First-principles data

When a (100)-oriented surface of Ga<sub>3</sub>Al<sub>2</sub>P<sub>4</sub>Sb [Imm2] (7.9 Å thick film) is calculated with BLYP, the calculated smallest direct gap is 1.068 eV.
When InSbO<sub>3</sub> [R-3] is calculated with HSE06+D3(BJ), the calculated smallest direct gap is 4.259 eV.
When a (11-20)-oriented surface of MgCdZnSe<sub>3</sub> [P3m1] (10.4 Å thick film) is calculated with LDA, the calculated smallest direct gap is 1.603 eV.
We ran HSEsol on ScInS<sub>2</sub> [P6<sub>3</sub>/mmc] and found that its calculated smallest direct gap is 2.186 eV and its hole mass (harmonic mean over directions) is 0.286 m_e.
We ran HSEsol on a (100)-oriented surface of ordered Mg<sub>0.2</sub>Zn<sub>0.8</sub>Se [I-4] (4.5 Å thick film) and found that its calculated smallest direct gap is 3.146 eV.
When LaTl5S4 [C2/m] is calculated with HISS, the calculated smallest direct gap is 2.267 eV and the hole mass (harmonic mean over directions) is 0.427 m_e.
When the (010) surface of RbCl2F [Cm] (9.2 Å film) is calculated with HSE06, the calculated smallest direct gap is 4.375 eV.
We ran HSE06 on a (11-20)-oriented surface of KBiSSe [R3m] (10.4 Å thick film) and found that its calculated smallest direct gap is 2.025 eV.
When a (010)-oriented surface of dilanthanum triselenide [P2<sub>1</sub>/m] (10.6 Å thick film) is calculated with HSE06, the calculated smallest direct gap is 2.093 eV. As measured, bulk La2Se3 (I-43d) has a band gap of 2.3 eV.
When the (100) surface of CaAl2Se4 [I422] (14.9 Å film) is calculated with r2SCAN, the calculated smallest direct gap is 3.366 eV.
When a (10-10)-oriented surface of Ti<sub>2</sub>SnO<sub>6</sub> [P-31m] (13.0 Å thick film) is calculated with HISS+SOC, the calculated smallest direct gap is 4.412 eV.
We ran LDA on the (010) surface of InGa4As4Sb [Cm] (6.2 Å film) and found that its calculated smallest direct gap is 0.659 eV.
When a (100) film of PtSiS (about 9 Å thick, with Te for the outermost S) is calculated with N12-SX, the calculated smallest direct gap is 0.631 eV.
We ran vdW-DF3-opt1 on a (010)-oriented surface of Pb<sub>4</sub>CdS<sub>5</sub> [Immm] (11.7 Å thick film) and found that its calculated smallest direct gap is 1.126 eV.
When a (100)-oriented surface of Tl<sub>2</sub>ZnSnSe<sub>4</sub> [I-42m] (12.0 Å thick film) is calculated with r2SCAN, the calculated smallest direct gap is 1.103 eV.
We ran rVV10 on a nanosheet of PdSe<sub>6</sub>I<sub>2</sub> [P-1] (N = 2 layers) and found that its calculated smallest direct gap is 0.720 eV.
We ran HSE06 on the (010) surface of InGaSe3 [Cc] (11.9 Å film) and found that its calculated smallest direct gap is 2.099 eV.
When K<sub>2</sub>NaScF<sub>6</sub> [I4/m] is calculated with r2SCAN, the calculated smallest direct gap is 7.919 eV.
When the (101) surface of α-TeO2 [P41212] (8.1 Å film) is calculated with PBEsol, the calculated smallest direct gap is 2.332 eV. In the lab, bulk TeO2 (alpha-TeO2 (paratellurite), P41212) shows a smallest direct gap of 3.79 eV (powder, diffuse reflectance spectroscopy).
We ran r2SCAN on a (010)-oriented surface of InAl<sub>4</sub>PAs<sub>4</sub> [Cm] (4.0 Å thick film) and found that its calculated smallest direct gap is 2.466 eV.
We ran r²SCAN+D3(BJ)-ATM on the (110) surface of KAt [Fm-3m] (12.7 Å film) and found that its calculated smallest direct gap is 3.380 eV.
When the (100) surface of HgTlCl [P4/nmm] (10.9 Å film) is calculated with HSE06, the calculated smallest direct gap is 2.138 eV.
When a nanosheet of GeSSe [P2<sub>1</sub>/c] (1-layer) is calculated with HSE06+D3, the calculated smallest direct gap is 3.397 eV.
When a (10-11)-oriented surface of Ca<sub>2</sub>SF<sub>2</sub> [P-3m1] (9.0 Å thick film) is calculated with SG4, the calculated smallest direct gap is 1.070 eV.